At the optB88-vdW level, ordered TiCl1.5I1.5 (Amm2) shows a highest spin moment of any atom of 0.001 Bohr magnetons.
At the GGA-PBEsol level, TiCo2NiSi2 (Pmc21) shows a distance from Ti to its farthest first-shell neighbor of 2.729 angstrom.
According to GGA-PBEsol, TiTaNbC3 (P-3m1) (at 2 GPa) has a relative volume change of -0.640 %.
According to DFT-LDA, rutile magnesium difluoride (P42/mnm) (-1.5% (001) biaxial strain) has a mean atomic volume of 10.2 A^3/atom. As measured, unstrained MgF2 (P42/mnm) has a volume of 10.88 Å³/atom (diffraction).
According to DFT-LDA, InGaAs2 (P3m1) has a heat of formation of -0.23 eV/atom.
At the r²SCAN level, Al2B2N3Sb (P3m1) (pressurized to 5 GPa) shows an average DOS within approximately ±0.2 eV of the Fermi level of 0.175 states/eV per atom.
According to GGA-PBE, ZrVO4 (Pmc21) (spin-unpolarized) (remark: doubtful: it includes the strain energy of another functional's geometry) has a total energy referenced to the ferromagnetically initialised calculation of 195.4 meV per V atom.
According to GGA-PBEsol, RuCo (P3m1) has a mean atomic volume of 11.9 A^3/atom.